DFT results

TaWC₂ (R3̄m), +0.8% uniaxial strain along [1-100] | PBEsol | calculated Eg: 0.00 eV
Pb₇C (Amm2) | r2SCAN | ΔHf: 0.48 eV/atom
Heusler TiFe2Sn (Fm-3m) | PBEsol (remark: doubtful) | near-Fermi-level density of states (DOS, window half-width ≈ 0.2 eV): 0.137 states/eV per atom
Fe₃Co (R3̄m) | PBE | mean Fermi speed: 2.533 10⁵ m/s | largest on-site spin moment: 1.697 μB
C11b WSi₂, -1.5% biaxial strain in the (100) plane | WC | near-Fermi-level density of states (DOS, window half-width ≈ 0.2 eV): 0.085 states/eV per atom
beta-Si₃N₄ (P6₃/m) | SevenNet-l3i5+D3(BJ) (machine-learned potential) | ΔHf: -1.25 eV/atom; vs experiment: formation enthalpy = -828 kJ/mol (powder, 298.15 K, fluorine combustion calorimetry)
NbTaSeTe3 (P3m1) | r2SCAN | near-Fermi-level density of states (DOS, window half-width ≈ 0.2 eV): 0.938 states/eV per atom
K₂TaNbO₆ (P4mm), -1% biaxial strain in the (001) plane | PBE (remark: doubtful) | electron effective mass m*: 0.42 m_0
Mg2Zn3S5 (R3m), +3% biaxial strain in the (0001) plane | PBEsol | electron effective mass m*: 0.19 m_0
Na8Ti3SnO12 (C2), at 8 GPa | PET-MAD-S 1.6+D3(BJ) (machine-learned potential) | volume: 10.2 Å3/atom
Ni₂HfTiO₆ (R3), -1.6% biaxial strain in the (0001) plane | r2SCAN | calculated Eg: 2.30 eV
TaCo₄Ni₃Si₄ (Pm) | r2SCAN (remark: doubtful: it includes the strain energy of another functional's geometry) | ΔHf: -0.31 eV/atom